formula	space group	case	functional	remark	result	experimental value
trigonal BaAl₂PbSi	P3m1, #156	-	MACE-MPA-0 (machine-learned potential)	-	elastic constant C11 61.57 GPa; elastic constant C12 25.17 GPa; elastic constant C13 31.10 GPa; elastic constant C33 52.62 GPa; elastic constant C44 -2.56 GPa; highest zone-centre vibration of the computed cell 332.1 cm⁻¹	-
Ir	-	-	DFT-PBE	-	volume 14.5 Å³ per atom	volume = 14.15 Å³/atom (diffraction)
PtSSe	-	two-dimensional (2D) nanosheet, bilayer, one layer rotated by 180°, Se directly above Se	DFT-HSE06	doubtful	ionization energy 6.40 eV	-
hexagonal Fe₄Sb₂TeSe	P6̄m2, #187	1/1 superlattice	MACE-MPA-0 (machine-learned potential)	-	elastic constant C44 48.17 GPa; Poisson's ratio (Hill average) 0.266; longitudinal speed of sound in a polycrystal 3.938 km/s; transverse speed of sound in a polycrystal 2.225 km/s; elastic Debye temperature 285.9 K	-
trigonal Hg₂Zn₂Se₂TeS	P3m1, #156	1/1 superlattice	PET-OMat-S+D3(BJ) (machine-learned potential)	-	bulk modulus 52 GPa	-
WS₂	-	two-dimensional (2D) nanosheet	PBE+D3(BJ)	-	lattice constant a 3.159 Å; mean distance to the nearest neighbour 2.411 Å; height between the outermost atoms 3.152 Å	-
AuInSe2	-	sheet	PBE+D3	doubtful	work function 4.26 eV	-
Pt₂STe	-	two-dimensional (2D) nanosheet, parallel-stacked bilayer, S on top of Pt	PBE+D3(BJ)	doubtful	work function 4.54 eV	-
MoWGe2Si2	Amm2	1 + 1 superlattice	DFT-PBE	-	density of states within about 0.4 eV of the Fermi level 0.180 states/eV per atom	-
trigonal GaB₂N₃	P3m1, #156	-	DFT-r2SCAN	-	density 4.814 g/cm³; mean distance to the nearest neighbour 1.594 Å; lattice constant a 2.777 Å; lattice constant c 6.889 Å; mean distance from Ga to its 4 nearest neighbours 1.853 Å	-
NbTiN2	P-3m1	-	PW91	-	formation energy -1.27 eV per atom	-
HfSeTe	-	two-dimensional (2D) nanosheet, parallel-stacked bilayer, Te on top of Hf	PBE+D3(BJ)	doubtful	work function 4.86 eV	-
Sb₂SeTe₂	-	two-dimensional (2D) nanosheet, double layer, interlayer rotation 180°, Te at the Sb top site	PBE+D3(BJ)	doubtful	electron affinity 4.88 eV	-
hexagonal TiWSe₄	P6̄m2, #187	-	r2SCAN+D3(BJ)	-	volume 21.2 Å³ per atom	-
rhombohedral BaSrCa₂N₂Cl₂	R3m, #160	1/1 superlattice	B3LYP	-	calculated band gap 2.99 eV	-
orthorhombic MgCdZn₂S₃Te	Pmm2, #25	3/3 superlattice	PET-MAD-S 1.6+D3(BJ) (machine-learned potential)	-	volume 23.4 Å³ per atom	-
PtSe₂	-	two-dimensional (2D) nanosheet, untwisted bilayer, Se over a subsurface Se site of the other layer	r2SCAN+rVV10	-	electron affinity 4.70 eV	-
tetragonal Al₂AsBi	P4̄m2, #115	-	DFT-PBEsol	-	bulk modulus 56 GPa	-
BiSbSe2Te	-	sheet	r2SCAN+D3(BJ)	-	electron affinity 4.58 eV	-
SnS₂	-	two-dimensional (2D) nanosheet, bilayer, one layer rotated by 180°, S directly above S	PBE+D3(BJ)	-	lattice constant a 3.654 Å; mean distance to the nearest neighbour 2.579 Å; height between the outermost atoms 9.580 Å; spacing of the two layers' centres 6.612 Å	-
tetragonal SrAl₄	I4/mmm, #139	-	DFT-PBEsol	-	volume 21.9 Å³ per atom	-
TaWSiGe	Pmm2	1 + 1 superlattice	MACE-MPA-0 (machine-learned potential)	doubtful: it relaxed to a cell whose proportions differ from the given one's by over 8%	formation energy -0.04 eV per atom	-
Cd2ZnHgS2Se2	Pm	1 + 1 superlattice	DFT-PBE	doubtful: the gap is so narrow that the bands may be inverted	electron effective mass 0.04 electron masses	-
monoclinic Fe₂CoNiB₄	Pm, #6	1/1 superlattice	TPSS	-	density of states within about 0.4 eV of the Fermi level 0.535 states/eV per atom; largest spin moment on one atom 0.957 μB	-